According to r²SCAN, rhombohedral AlBiSr₂O₆ in #148 has a density ρ of 6.72 g/cc, an E_compound − E_competing phases of 22 meV/atom and an energy of cohesion of 5.13 eV per atom.
At the r²SCAN level, rhombohedral Ta₂LiNSe₂ in #166 shows a magnetic moment of 0.00 Bohr magnetons per atom.
Experiment gives Nb2SrO6 (P21/c) a volume of 13.18 Å³/atom (diffraction). According to r²SCAN, hexagonal Nb₂SrO₆ in #176 has a mean atomic volume of 14.5 Å³/atom.
In the lab, Cs3MnBr5 (I4/mcm) shows a volume of 39.83 Å³/atom (diffraction). According to PBE, Cs3MnBr5 in I4/mcm has a mean atomic volume of 42.5 Å³/atom.